MoAsI (space group R3m) was studied in PBE+D3(BJ), where its volume per atom equals 21.2 Å³ per atom.

Ru₂GeSi (space group P2₁) was studied in DFT (PBEsol), where its volume per atom equals 13.5 Å³ per atom.

Within SevenNet-l3i5 (machine-learned potential), Pd₂TeSe₃ (space group P2₁) is found to have a volume per atom of 25.0 Å³ per atom.

Within DFT (PBE), MoCr₂Ge₆ (space group C222) is found to have a volume per atom of 14.5 Å³ per atom.

Measurements on InN (P63mc) find a volume of 15.39 Å³/atom (diffraction). Within PET-OMat-S (machine-learned potential), rocksalt InN is found to have a volume per atom of 13.1 Å³ per atom.

Cd₂Sn₂AsP₃ (space group C2) was studied in DFT-LDA, where its volume per atom equals 25.0 Å³ per atom.

Cd₅SeTe₄ (space group Cm) was studied in DFT (PBEsol), where its volume per atom equals 32.6 Å³ per atom.

Within GFN1-xTB (tight binding), Al₄As₃P (space group P4̄3m) is found to have a volume per atom of 21.5 Å³ per atom.

LiAgBi₂O₆ (space group R3) was studied in DFT (r2SCAN), where its volume per atom equals 13.7 Å³ per atom.

Experiment gives PbI2 (R-3m) a volume of 41.84 Å³/atom (diffraction). 12R-PbI₂ was studied in MACE-MPA-0+D3(BJ) (machine-learned potential), where its volume per atom equals 42.4 Å³ per atom.

Within rVV10, NbW₃Se₈ (space group Pmm2) is found to have a volume per atom of 21.7 Å³ per atom.

In₄AlAs₅ (space group Cm) was studied in DFT (PBEsol), where its volume per atom equals 27.2 Å³ per atom.

Within PET-MAD-S 1.6 (machine-learned potential), AuAg (space group R-3m) is found to have a volume per atom of 17.6 Å³ per atom.

Experimentally, ZrC (Fm-3m) has a volume of 12.98 Å³/atom (298 K, diffraction). ZrC (space group R3m) was studied in DFT (PBE), where its volume per atom equals 13.4 Å³ per atom.

Experimentally, ZrO2 (Pca21) has a volume of 11.28 Å³/atom (diffraction). ZrO2 (space group Pca21) was studied in DFT (PBE), where its volume per atom equals 11.6 Å³ per atom.

Within DFT (PBE), K₈Ag₂Au₂BiSb₃ (space group Cm) is found to have a volume per atom of 35.4 Å³ per atom.